Simulation summary

compound	space group	system	observed	theory	remark	result
Ge₂SiN₄	No. 11	+3% uniaxial strain along [001], other dimensions held	-	PBE	doubtful	E(ε) − E(0) 10.24 meV/atom
rock-salt HfC	Fm-3m	+0.5% biaxial strain in the (001) plane	-	PBEsol	-	softest optical mode frequency at q = 0 (negative if unstable) 435.7 cm^-1
sinoite (disilicon dinitride oxide)	-	-2% biaxial strain in the (010) plane	unstrained Si2N2O (Cmc21): volume 11.82 Å³/atom (diffraction)	r2SCAN	-	atomic volume 11.5 A^3/atom
Al₃Ga₅N₈	No. 8	Cm order with 50% unlike pairs	-	PBEsol	-	atomic volume 11.0 A^3/atom
SnGeO4	Pnc2	-	-	PBEsol	-	electron effective mass m* 0.18 m_0
nickel stannate (NiSnO₃)	No. 148	-	-	PBE+U	-	atomic volume 11.5 A^3/atom
manganese sulfide (MnS)	No. 225	-	density 4 g/cm³, a = 5.22 Å	PBEsol	not the ground state	theoretical density 4.724 g/cc; average nearest-neighbor distance 2.482 Å; unit cell dimension a 4.964 Å; ⟨d⟩ from the S site to its 6 NNs 2.482 Å
CdHgSr₄Ge₂	No. 166	at 2 GPa	-	PBEsol	-	atomic volume 27.4 A^3/atom
HfGe₂Si₃N₈	No. 8	-	-	PBEsol	-	unit cell dimension a 9.957 Å; cell length b 5.775 Å; unit-cell parameter c 5.788 Å; theoretical density 6.336 g/cc; average nearest-neighbor distance 1.870 Å; β angle of the conventional unit cell 125.0 °
GeSe	-	sheet, -1.5% biaxial strain in its plane	-	PET-OMat-S (machine-learned potential)	doubtful: it relaxed to a cell whose proportions differ from the given one's by over 8%	softest optical mode frequency at q = 0 (negative if unstable) 70.02 cm^-1
Sc₃Y₂N₅	No. 166	-1.5% biaxial strain in the (0001) plane	-	PET-OMat-S (machine-learned potential)	-	atomic volume 12.5 A^3/atom
AlCuRh	No. 156	at 9 GPa	-	MACE-MPA-0 (machine-learned potential)	without LO-TO splitting	highest phonon wavenumber at q = 0 (without LO–TO splitting) 368 cm^-1